{"compound": "Ti₂NbCP₂", "space_group": "P3m1, no. 156", "method": "SevenNet-l3i5 (machine-learned potential)", "bulk modulus [GPa]": 163}
{"compound": "LiCuBi", "space_group": "F4̄3m, no. 216", "method": "GGA-PBEsol", "bulk modulus [GPa]": 50}
{"compound": "cubic BaSnO₃", "observed": "bulk modulus = 146 GPa (cubic, ceramic)", "method": "rigid-ion Morse (force field)", "bulk modulus [GPa]": 154}
{"compound": "half-Heusler LuPtBi", "method": "GGA-PBE", "bulk modulus [GPa]": 92}
{"compound": "B2 FeRh", "space_group": "Pm-3m", "method": "MACE-MPA-0 (machine-learned potential)", "bulk modulus [GPa]": 198}
{"compound": "GaAl6P7", "space_group": "I-4m2", "method": "PET-OMat-S+D3(BJ) (machine-learned potential)", "bulk modulus [GPa]": 87}
{"compound": "Pd", "space_group": "Fm3̄m, no. 225", "observed": "bulk modulus = 193.1 GPa (fcc, 298 K, derived from single-crystal elastic constants)", "method": "GGA-PBEsol", "bulk modulus [GPa]": 205}
{"compound": "Cu2O", "space_group": "Pn-3m", "observed": "bulk modulus = 112 GPa (cuprite, simple cubic, quoted earlier experiment)", "method": "r²SCAN", "bulk modulus [GPa]": 126}
{"compound": "Zr₄CN₃", "space_group": "Pmmm, no. 47", "method": "MACE-MPA-0 (machine-learned potential)", "bulk modulus [GPa]": 251}
{"compound": "SrYMg₄", "space_group": "P6₃mc, no. 186", "method": "PET-OMat-S (machine-learned potential)", "bulk modulus [GPa]": 33}
{"compound": "Pt₂Ni₂SiGe₃", "space_group": "Pm, no. 6", "method": "PET-OMat-S (machine-learned potential)", "bulk modulus [GPa]": 136}
{"compound": "B2 AlRu", "system": "lattice parameters set to TiRu values", "observed": "unstrained AlRu (Pm-3m): bulk modulus = 208 GPa", "method": "optB88-vdW", "bulk modulus [GPa]": 143}
{"compound": "ScSn₃N₄", "space_group": "Pm3̄m, no. 221", "method": "MACE-MPA-0 (machine-learned potential)", "bulk modulus [GPa]": 112}
{"compound": "Mg₂HgTe₃", "space_group": "Imm2, no. 44", "method": "PET-OMat-S (machine-learned potential)", "bulk modulus [GPa]": 35}
{"compound": "alpha-PbO", "space_group": "P4/nmm", "observed": "bulk modulus = 23.1 GPa (powder, high-pressure X-ray diffraction)", "method": "rev-vdW-DF2", "bulk modulus [GPa]": 28}
{"compound": "AgBiO₂", "space_group": "R3̄m, no. 166", "method": "PET-MAD-S 1.6 (machine-learned potential)", "bulk modulus [GPa]": 93}
{"compound": "ZrTiNi₂", "space_group": "Pm, no. 6", "method": "PET-OMat-S (machine-learned potential)", "remark": "doubtful", "bulk modulus [GPa]": 138}
{"compound": "Pb₂CGe", "space_group": "P3m1, no. 156", "method": "MACE-MPA-0 (machine-learned potential)", "bulk modulus [GPa]": 49}
{"compound": "bcc Mo", "observed": "bulk modulus = 272.5 GPa (bcc)", "method": "GGA-PBEsol", "bulk modulus [GPa]": 281}
{"compound": "Co₄ZnPb", "space_group": "P6̄m2, no. 187", "method": "PET-OMat-S (machine-learned potential)", "bulk modulus [GPa]": 127}
{"compound": "RbHgBr₃", "space_group": "Pm3̄m, no. 221", "method": "PET-OMat-S (machine-learned potential)", "bulk modulus [GPa]": 22}
{"compound": "SiSn", "space_group": "P6₃/mmc, no. 194", "method": "r²SCAN", "bulk modulus [GPa]": 68}
{"compound": "Mg2Pb", "space_group": "Fm-3m", "observed": "bulk modulus = 38.6 GPa", "method": "GGA-PBEsol", "bulk modulus [GPa]": 39}
{"compound": "cubic CsPbF₃", "space_group": "Pm3̄m, no. 221", "method": "GGA-PBEsol", "bulk modulus [GPa]": 45}
{"compound": "Mg₇Ti", "space_group": "Fm3̄m, no. 225", "method": "GGA-PBE", "bulk modulus [GPa]": 42}
{"compound": "alpha-Ta", "observed": "bulk modulus = 200 GPa (bcc)", "method": "SevenNet-0 (machine-learned potential)", "bulk modulus [GPa]": 198}
{"compound": "TiSnSe4", "space_group": "P2/m", "method": "PBE+D3(BJ)", "bulk modulus [GPa]": 38}
{"compound": "Au2CuAl", "space_group": "I-4m2", "method": "EAM (force field)", "bulk modulus [GPa]": 131}
{"compound": "simple cubic Bi", "observed": "Bi (R-3m): bulk modulus = 31.5 GPa (298 K, isothermal)", "method": "SevenNet-l3i5 (machine-learned potential)", "bulk modulus [GPa]": 50}
{"compound": "rhombohedral perovskite KNbO₃", "observed": "KNbO3 (Amm2): bulk modulus = 142 GPa (high-pressure X-ray diffraction)", "method": "GGA-PBEsol", "bulk modulus [GPa]": 134}
{"compound": "Cd₅Zn₅S₂Te₈", "space_group": "Cm, no. 8", "method": "Stillinger-Weber (force field)", "bulk modulus [GPa]": 52}
{"compound": "YSc4InN6", "space_group": "Cm", "method": "PET-OMAD-S (machine-learned potential)", "bulk modulus [GPa]": 187}